{"formula": "zinc-blende CdSe", "sg": "F-43m", "experimental value": "CdSe (F-43m): Young's modulus = 53 GPa (film, on GaSb (211)B substrate, nanoindentation); CdSe (P63mc): shear modulus = 15.29 GPa (polycrystal, 295 K, from pulse-echo speeds of sound)", "xc": "PBEsol", "modulus of rigidity (Hill average) [GPa]": 15.61, "Hill-averaged Young's modulus [GPa]": 42.62, "elastic modulus C11 [GPa]": 64.58, "elastic modulus C12 [GPa]": 46.57, "elastic modulus C44 [GPa]": 22.56, "ω_max(Γ) of the simulation cell [cm^-1]": 183.5}
{"formula": "Föppl-structure dilithium peroxide", "case": "P = 6 GPa", "experimental value": "LiO (P63/mmc) at ambient pressure: optical gap = 3.0 eV (powder, 295 K, UV/Vis diffuse reflectance)", "xc": "PBE", "theoretical VBM–CBM gap [eV]": 2.1}